Calculated properties

We ran r2SCAN on orthorhombic NbO2F (niobium dioxyfluoride) in Imma, #74 and found that its density is 3.93 g/cm³, its energy above competing phases is 41 meV/atom and its cohesive energy is 6.31 eV/atom. Measurements on NbO2F (cubic, Pm-3m) find a density of 4 g/cm³ (298 K). When a (001)-oriented stannite copper zinc silicon sulfide surface is calculated with r2SCAN, the surface energy is 0.5 J/m². When orthorhombic Zn3WO6 (zinc tungsten oxide) in Pbca, #61 is calculated with r2SCAN, the density is 6.98 g/cm³, the energy above competing phases is 46 meV/atom and the cohesive energy is 4.84 eV/atom. When Cs3Ag3As2 in R-3m is calculated with HSE06, the calculated band gap is 2.0 eV. We ran r2SCAN+rVV10 on orthorhombic CoMnSe3 (cobalt manganese selenide) in Pmn21, #31 (remark: the magnetic order is undecided) and found that its net moment is 0.2 μB per atom. When orthorhombic Ti (titanium) in Ibam, #72 (nonmagnetic calculation) is calculated with r2SCAN, the density is 4.60 g/cm³, the cohesive energy is 4.68 eV/atom and the states at Fermi level is 0.996 per eV per atom. When Ti (P63/mmc) is measured, the density is 4.5 g/cm³ (wire) and the cohesive energy is 469.9 kJ/mol. When LuNi7O12 in Im-3 is calculated with r2SCAN, the calculated band gap is 0.0 eV. When orthorhombic In2WO5(O2) in Pna21, #33 is calculated with r2SCAN+rVV10, the calculated least direct gap is 2.83 eV. We ran r2SCAN on orthorhombic YZrIrO6 (yttrium zirconium iridium oxide) in Pbca, #61 and found that its energy of formation is -2.6 eV per atom. When rhombohedral Zn2MnSnO6 (zinc manganese tin oxide) in R3, #146 is calculated with r2SCAN+U+rVV10, the energy of formation is -1.8 eV per atom. We ran r2SCAN on the (10-11) facet of rhombohedral Ta3B (tantalum boride) in R-3c, #167 and found that its work function is 3.6 eV. When monoclinic VPdGe2 (vanadium palladium germanide) in P21/m, #11 is calculated with r2SCAN, the volume is 16 Å³ per atom. We ran r2SCAN on hexagonal FeAs (iron arsenide) in P63/mmc, #194 and found that its volume is 15 Å³ per atom. Measurements on FeAs (Pnma) find a volume of 13.81 Å³/atom (diffraction). We ran r2SCAN+U+rVV10 on orthorhombic YVI5 (yttrium vanadium iodide) in Cmcm, #63 and found that its largest atomic moment is 2.66 μB, its magnetisation is 0.00 T and its lead of parallel spins over the best other order is -12 meV per magnetic atom. When orthorhombic In2MoO5 (indium molybdenum oxide) in Cmcm, #63 is calculated with r2SCAN+U, the energy of formation is -1.9 eV per atom. We ran r2SCAN on the (0001) surface of GeV2S4 in P-3m1 and found that its surface energy is 0.6 J/m². When hexagonal Mn2GaN (manganese gallium nitride) in P63/mmc, #194 is calculated with PBEsol, the volume is 11 Å³ per atom. We ran r2SCAN on cubic ScOs2Sb (scandium osmium antimonide) in Fm-3m, #225 and found that its net moment is 0.0 μB per atom. When orthorhombic AuAlWO6 (gold aluminum tungsten oxide) in Pbcm, #57 is calculated with r2SCAN, the volume is 13 Å³ per atom. We ran r2SCAN+rVV10 on tetragonal Ni3BiN (nickel bismuth nitride) in P4/nmm, #129 (remark: the magnetic order is undecided) and found that its net moment is 0.0 μB per atom. When triclinic Eu3Cu2Se4 (europium copper selenide) in P-1, #2 is calculated with HSE06, the energy of formation is -1.5 eV per atom. We ran r2SCAN on a (10-11)-oriented rhombohedral Cr6Co3NiSi2C2 surface in R-3m, #166 and found that its surface energy is 2.4 J/m². When triclinic BiInWSe5 (bismuth indium tungsten selenide) in P1, #1 is calculated with r2SCAN+rVV10, the energy of formation is -0.5 eV per atom. When orthorhombic MgAl2SiN4 in Pmn21, #31 is calculated with AFQMC on cohesion (with the RPA's size correction), the cohesive energy by AFQMC is 5.62 eV per atom and the share of the cohesive energy that comes from correlation is 35 %. We ran r2SCAN+rVV10 on cubic Cu3In2Ga3P2S6 in I-43m, #217 and found that its energy of formation is -0.6 eV per atom. We ran r2SCAN on cubic Hf-Ni-Ga compound Hf2Ni6Ga5 in Pm-3, #200 and found that its density is 10.16 g/cm³, its energy above competing phases is 32 meV/atom, its cohesive energy is 4.73 eV/atom and its states at Fermi level is 0.45 per eV per atom. When cubic CuCrO3 (copper chromium oxide) in Im-3, #204 is calculated with r2SCAN+U (remark: the magnetic order is undecided), the largest atomic moment is 2.03 μB, the magnetisation is 0.00 T and the size of the spin polarisation at Fermi level is 0.00 %. When monoclinic AgCu2Se2 (silver copper selenide) in P21/m, #11 is calculated with r2SCAN+rVV10, the volume is 19 Å³ per atom. We ran r2SCANh on monoclinic BeB2C2 in Pm, #6 and found that its calculated band gap is 2.4 eV. We ran r2SCAN on triclinic Ca3ScAlSb4 (calcium scandium aluminum antimonide) in P1, #1 and found that its energy of formation is -1.0 eV per atom. We ran r2SCAN on monoclinic Mo-Pd-Cu compound Mo2PdCu in P21, #4 (nonmagnetic calculation) and found that its energy of formation is 0.0 eV per atom. When La2CuFeO6 in P21/c is calculated with HSE06, the largest atomic moment is 3.87 μB and the magnetisation is 0.30 T.